First-principles data

Formula, Symmetry, Case, Method, Result, experiment
Al4Te3Se3, #8, constrained to the Al4Te3S3 lattice, DSH, computed min. direct gap 3.248 eV, -
BaCu2O2, #141, -, LDA, computed min. direct gap 1.289 eV, -
Ba2WO5, #62, -, PBEsol, computed min. direct gap 2.881 eV, "band gap 3.9 eV (powder, UV-vis diffuse reflectance)"
GeO2, #14, -, PBEsol, computed min. direct gap 3.084 eV, "GeO2 (rutile, P42/mnm): band gap 4.68 eV"
LaLuAl2O6, #164, at a pressure of 5 GPa, r2SCAN-L, computed min. direct gap 4.150 eV, -
Ca4H6BrCl, #12, -3% [010] uniaxial strain, PBEsol, computed min. direct gap 1.601 eV, -
γ-CuBr, -, -, GW (G0W0 from PBE), computed min. direct gap 1.025 eV, "band gap 3.05 eV (zinc blende, 298 K)"
InAl3S4, #186, +3% (0001) biaxial strain, HSE06+D3, computed min. direct gap 2.602 eV; half-trace of the in-plane stress tensor (compression negative) 3.503 GPa, -
scheelite-type SrMoO4, -, at a pressure of 12 GPa, DSH, computed min. direct gap 6.714 eV, -
C2H3AgClN, #11, at a pressure of 0.5 GPa, r2SCAN0, computed min. direct gap 5.301 eV, -
In6GaAlN8, #156, +1.2% (0001) biaxial strain, PBEsol, computed min. direct gap 0.312 eV, -
KAg3CdC6N6, P312, +0.5% biaxial strain in the (0001) plane, HSE06, computed min. direct gap 3.514 eV, -